As measured, LaTiO3 (perovskite) at ambient pressure has a band gap of 0.2 eV (Mott insulator). Within DFT (PBEsol), cubic lanthanum titanium trioxide in #221 (at 4 GPa) is found to have a calculated energy band gap of 0.00 eV.

Within HSE06+D3(BJ), C2Cl16Si6 in #2 (at 3 GPa) is found to have a calculated energy band gap of 5.72 eV.

CuNpOSb in #129 (+1.8% shear strain between [110] and [001]) was studied in DFT (PBEsol), where its mean NN distance equals 2.429 Å, its minimum first-shell distance around Cu equals 2.573 Å and its distance from copper to the furthest atom in its first coordination sphere equals 2.855 Å.

Within r2SCAN+D3(BJ), ordered WS1.75Te0.25 in #156 is found to have a cell volume per atom of 18.8 Å³ per atom.

P3-type NaS2V was studied in r2SCAN meta-GGA (remark: not the ground state), where its calculated energy band gap equals 0.00 eV.

Within r2SCAN meta-GGA, Br4CuIn in #12 (remark: doubtful: it includes the strain energy of another functional's geometry) is found to have a formation enthalpy of -0.88 eV atom⁻¹.

BaBi4Cu2 in #65 was studied in rev-vdW-DF2, where its formation enthalpy equals -0.13 eV atom⁻¹.

Within r2SCAN meta-GGA, MnO6PbTe in #149 (remark: not the ground state) is found to have a magnetic moment per atom of 0.33 μB/atom.

Within DFT-LDA, AlZn7 in #225 (remark: doubtful: it includes the strain energy of another functional's geometry) is found to have a formation enthalpy of 0.04 eV atom⁻¹.

Within r2SCAN meta-GGA, TiTaNiAl5 in P4/mmm is found to have a compression modulus of 134 GPa.

boron monosulfide in #194 was studied in DFT-LDA, where its DOS near EF (about ±0.2 eV) equals 0.190 states/eV per atom, its mean magnitude of the group velocity on the Fermi surface equals 10.71 10⁵ m/s and its relative energy vs. the R-3m polymorph equals 1233 meV/atom.

ordered Si0.5Sn0.5 in #194 was studied in r2SCAN meta-GGA, where its formation enthalpy equals 0.49 eV atom⁻¹.

Within SCAN+rVV10, trirutile magnesium tantalate (-4.5% biaxial strain in the (001) plane, other dimensions held) is found to have a direction-averaged hole mass mh (harmonic mean) of 1.682 mₑ.

Within SevenNet-l3i5 (machine-learned potential), RuSb4 in #20 is found to have a lowest zone-center optical phonon frequency (negative if imaginary) of 46.68 1/cm.

HgSSeZn in #10 was studied in r2SCAN meta-GGA, where its formation enthalpy equals -0.25 eV atom⁻¹.

ordered MgSe0.125Te0.875 in #25 was studied in DFT (PBEsol), where its calculated energy band gap equals 2.14 eV.

Within DFT-LDA, P3SSc4 in #65 (+1.6% biaxial strain in the (100) plane) is found to have a DOS near EF (about ±0.2 eV) of 0.217 states/eV per atom, a strain energy of 6.269 meV/atom and an average of the two in-plane principal stresses (tension taken as positive) of 3.501 GPa.

Within r2SCAN meta-GGA, Y3Ta2N5O2 in I4/mmm is found to have a cell volume per atom of 13.3 Å³ per atom.

Within HSE06 hybrid DFT, rorisite (CaFCl) in P4/nmm (+2.4% biaxial strain in the (001) plane, other dimensions held) is found to have a lowest zone-center optical phonon frequency (negative if imaginary) of 105.8 1/cm.

Within optPBE-vdW, Lu3O in #182 is found to have a formation enthalpy of -1.46 eV atom⁻¹.

Within evGW0@r2SCAN, SSe2Zn3 in #156 is found to have a calculated energy band gap of 2.83 eV.

Within r2SCAN meta-GGA, CoOsZr2 in #166 (+3% biaxial strain in the (110) plane) (remark: not the ground state) is found to have a cell volume per atom of 17.7 Å³ per atom.

Within r2SCAN meta-GGA, C3Ge7 in #8 (on the lattice of Si7C3) is found to have a mean NN distance of 1.936 Å and a mean distance between the Ge site and its first-shell neighbors of 2.131 Å.

AlBN2 in P-6m2 was studied in HSE06 hybrid DFT, where its calculated energy band gap equals 3.70 eV.

LaAlF6 in Fm-3m (+2% uniaxial strain along [110], other dimensions held) was studied in HSE06 hybrid DFT, where its CBM effective mass equals 0.63 mₑ.

HfP4Ti2 in #71 was studied in DFT (PBEsol), where its DOS near EF (about ±0.2 eV) equals 0.458 states/eV per atom.

When unstrained EuPtGe3 (BaNiSn3-type tetragonal, I4mm) is measured, the saturation moment per atom is 1.3 μB (single crystal, in a saturating field, 1.85 K, magnetisation). Within DFT (PBEsol), EuPtGe3 in I4mm (+1.5% shear strain between [100] and [001]) is found to have a magnetic moment per atom of 1.36 μB/atom.

Within HSE06+D3(BJ), C22H12N2O2S in P-1 (at 2 GPa) is found to have a calculated minimum direct energy gap of 1.289 eV.

Within r2SCAN meta-GGA, CuNi2 in #71 is found to have a cell volume per atom of 10.8 Å³ per atom.

Within PBEsol0, HfS2Se4Zr2 in #156 (+1.5% biaxial strain in the (0001) plane) is found to have a calculated minimum direct energy gap of 2.437 eV and a median optical transition energy of 5.584 eV.

Within rVV10, Zr5Se6Te4 in P-3m1 (+1% biaxial strain in the (0001) plane) is found to have a DOS near EF (about ±0.4 eV) of 0.304 states/eV per atom, a strain energy of 1.752 meV/atom and an average of the two in-plane principal stresses (tension taken as positive) of 0.919 GPa.

LiCoN in Pmn21 was studied in SevenNet-0 (machine-learned potential), where its formation enthalpy equals -0.31 eV atom⁻¹.